DFT results

With r2SCAN+rVV10, we obtain for Ac2BiS6Sc (P21/c, no. 14) a cell volume per atom of 25 Å^3/atom. Calculations on CaMgPd4Sn2 (R-3m, no. 166) with r2SCAN yield a cell volume per atom of 18 Å^3/atom. With r2SCAN+U+rVV10, we obtain for Cl8Mn2NaRb3 (P-3m1, no. 164) a cell volume per atom of 30 Å^3/atom. With r2SCAN, we obtain for La5SnGe2 (I4/mcm) a cell volume per atom of 32 Å^3/atom. With r2SCAN, we obtain for Ca2Ir3NiSi4 (P-4m2, no. 115) a cell volume per atom of 16 Å^3/atom. Calculations on CaRb2Se4Zr (P2/m, no. 10) with r2SCAN+rVV10 yield a cell volume per atom of 29 Å^3/atom. With r2SCAN, we obtain for Rh2ZnZr2 (Immm, no. 71) a cell volume per atom of 18 Å^3/atom. With r2SCAN, we obtain for BGe6V10 (P-31m, no. 162) a cell volume per atom of 13 Å^3/atom. With r2SCAN, we obtain for Pd2SiTm (Pnma, no. 62) a cell volume per atom of 17 Å^3/atom. With r2SCAN, we obtain for BaGePd2 (R-3m, no. 166) a cell volume per atom of 23 Å^3/atom. With r2SCAN, we obtain for MgO7Se2 (P-1, no. 2) a cell volume per atom of 15 Å^3/atom. With r2SCAN, we obtain for rhombohedral Fe17Gd2 a cell volume per atom of 14 Å^3/atom. Experiment gives it a volume of 13.77 Å³/atom (diffraction). Calculations on NaPmS2 (R-3m, no. 166) with r2SCAN yield a cell volume per atom of 24 Å^3/atom. With r2SCAN+rVV10, we obtain for C13H12F2N2O4 (Pc, no. 7) a cell volume per atom of 9 Å^3/atom. Calculations on B2CdHfO6 (R-3, no. 148) with r2SCAN yield a cell volume per atom of 11 Å^3/atom. With r2SCAN, we obtain for Ag4STe (Imma, no. 74) a cell volume per atom of 22 Å^3/atom. With r2SCAN+rVV10, we obtain for C4H7CdN3O6S (P-1, no. 2) a cell volume per atom of 10 Å^3/atom. In the lab, it shows a volume of 10.89 Å³/atom (298 K, diffraction). With r2SCAN, we obtain for Y7PtS5 (Cmcm) a cell volume per atom of 23 Å^3/atom. With r2SCAN+rVV10, we obtain for AgCl6RbY (C2, no. 5) a cell volume per atom of 31 Å^3/atom. Calculations on BaCoH6K (F-43m, no. 216) with r2SCAN yield a cell volume per atom of 13 Å^3/atom. With r2SCAN, we obtain for CaMgAl (Imma) a cell volume per atom of 24 Å^3/atom. With r2SCAN+rVV10, we obtain for Ce3NaRb3S8 (R-3m, no. 166) a cell volume per atom of 29 Å^3/atom. Calculations on Pt2SnSr5 (I4/mcm, no. 140) with r2SCAN yield a cell volume per atom of 33 Å^3/atom. Calculations on MgBeH4 (I41/amd) with r2SCAN yield a cell volume per atom of 8 Å^3/atom. With r2SCAN, we obtain for Ni2RhSc3Sn3 (P-62m, no. 189) a cell volume per atom of 18 Å^3/atom. With r2SCAN+U, we obtain for La3NpO6Cl3 (P63/m) a cell volume per atom of 17 Å^3/atom. Calculations on AuYZn (P63/mmc, no. 194) with r2SCAN yield a cell volume per atom of 21 Å^3/atom. Calculations on Cu8MgY3 (R3m, no. 160) with r2SCAN yield a cell volume per atom of 16 Å^3/atom. With r2SCAN, we obtain for IrRh2Y (R-3m, no. 166) a cell volume per atom of 17 Å^3/atom. With r2SCAN, we obtain for NbPt4Zn3 (P4/mmm, no. 123) a cell volume per atom of 15 Å^3/atom. Calculations on Br5CdRbTl2 (I4/mcm, no. 140) with r2SCAN+rVV10 yield a cell volume per atom of 32 Å^3/atom. With r2SCAN+U, we obtain for Cu3Mn(PO4)4 (Pm) a cell volume per atom of 13 Å^3/atom.